* beta-In₂S₃, Pb substitutional on S: a hydrogen-like model (on r2SCAN's band mass) (remark: a hydrogen-like estimate) defect donor level below the conduction band edge 0.02 eV
* tetragonal Pa₅Sc₃(104) surface (space group #123): r²SCAN WF 3.45 eV
* tetragonal Ta₄NiB(201) surface (space group #125), no spin: r²SCAN γ_surf 3.05 J/m²
* InGa7O12 (space group P-1): HSE06 D_calc 6.02 g/cc, E_hull (compound itself excluded from the hull) 7 meV per atom
* Ba4Pd3 (space group C2/m): r²SCAN formation energy per atom -0.51 eV atom⁻¹
* orthorhombic YScO₃ (space group #73): DD-RSH-CAM with spin-orbit coupling theoretical VBM–CBM gap 6.93 eV [measured: YScO3 (phase not stated): band gap 5.8 eV (film, co-sputtered on Ge)]
* monoclinic Cu₅Zn₄Te₃O₁₈ (space group #15), neutral O monovacancy: r²SCAN change in net spin moment caused by a single vacancy 0.00 μ_B
* trigonal LiSc₂Rh₃ (space group #164): r²SCAN D_calc 7.38 g/cc, E_hull (compound itself excluded from the hull) 13 meV per atom, cohesive energy (E_coh) 5.11 eV atom⁻¹, electronic DOS g(E_F) 0.45 per eV per atom
* Cd3ZnTe4 (space group I-42m), interstitial Ag: the study of a defect (r2SCAN, against HSE06's band edges) mid-gap defect formation energy in the most favourable chemical-potential limit 0.81 eV, ΔE_f of the interstitial (E_F at mid-gap, μ of the pure element) 0.81 eV
* monoclinic Co₅Ir₂ (space group #12): r²SCAN shear modulus μ 104 GPa, Young's modulus E 270 GPa
* monoclinic K₄ThO₄ (space group #12): HSE06 theoretical smallest direct gap 2.82 eV, theoretical E_g (with SOC) 2.55 eV
* pyrochlore Lu₂Ti₂O₇: HSE06 formation energy per atom -3.45 eV atom⁻¹
* cubic AuF (space group #225): r²SCAN total magnetic moment per atom 0.00 μB/atom
* tetragonal Zr₂FeGa₈ (space group #123): r²SCAN formation energy per atom -0.39 eV atom⁻¹
* Co4Al3Sn (space group R-3m): r²SCAN formation energy per atom -0.31 eV atom⁻¹
* cubic As₄O₆: r²SCAN cell volume per atom 17.6 Å³ per atom [measured: volume 16.98 Å³/atom (diffraction)]